Computed values

Experiment gives AsS (C2/c) at ambient pressure a volume of 25.38 Å³/atom (diffraction). monoclinic AsS in C2/c (at 4.5 GPa) was studied in rev-vdW-DF2, where its volume per atom equals 20.8 Å³/atom.

Within r2SCAN, rhombohedral BaTa2As2O11 in R-3m (+4.5% shear strain between [1-100] and [11-20]) is found to have an E_strain of 5.762 meV atom⁻¹ and a τ of 2.561 GPa.

Within r2SCAN, monoclinic BaSr2MgTe4 in P2/m is found to have a minimum optical phonon frequency ω_min at the Γ point (imaginary modes negative) of 34.76 cm-1.

orthorhombic LaEuAg2Cu2Ge4 in C222 was studied in SevenNet-0 (machine-learned potential), where its volume per atom equals 19.8 Å³/atom.

Within HSEsol, In2CS in I-42d is found to have a computed band-gap energy of 1.54 eV.

orthorhombic HfMo5 in Cmmm was studied in PBEsol, where its compression modulus equals 243 GPa.

Within OFR2, orthorhombic HfS2 in Pca2_1 is found to have a computed smallest valence-to-conduction band gap at the same k-point of 1.557 eV.

Experimentally, Gd3Ga5O12 (Ia-3d) has a shear modulus of 88 GPa (garnet, single crystal, average from measured elastic constants, Brillouin scattering), a Young's modulus of 225 GPa (single crystal, undoped), a C11 of 287 GPa (garnet), a C12 of 116.01 GPa (garnet, single crystal, 293 K), a C44 of 90.3 GPa (garnet, single crystal, 293 K) and a Poisson's ratio of 0.28 (garnet, single crystal). gadolinium gallium garnet (Gd3Ga5O12) was studied in PET-OMat-S (machine-learned potential), where its Hill shear modulus equals 77.21 GPa, its isotropic Young's modulus in the Voigt–Reuss–Hill (VRH) scheme equals 197.8 GPa, its stiffness matrix element C11 equals 248.3 GPa, its stiffness matrix element C12 equals 101.9 GPa, its stiffness matrix element C44 equals 79.99 GPa and its Poisson's ratio (Voigt–Reuss–Hill average) equals 0.281.

Within r2SCAN+D3(BJ), trigonal Ge3S2Se2Te2 in P3m1 is found to have a theoretical density of 5.554 g/cc, an average nearest-neighbor distance of 2.582 Å, a length of lattice vector a of 3.521 Å, a unit-cell parameter c of 19.35 Å and an average of the 6 shortest interatomic distances from the Ge site of 2.643 Å.

Within PET-OMat-S (machine-learned potential), monoclinic Bi4SiS4 in Cc is found to have a heat of formation of -0.20 eV/atom.

Within LDA, rhombohedral InGaMgO4 in R3m (-1.6% biaxial strain in the (0001) plane) is found to have a volume per atom of 11.2 Å³/atom.

Experiment gives NiWO4 (P2/c) an ordered moment of 2.25 μB (for Ni, by neutron diffraction, on a single crystal). NiWO4 in P2/c was studied in MS0 (remark: not the ground state), where its maximum atom-resolved spin moment equals 1.697 μB.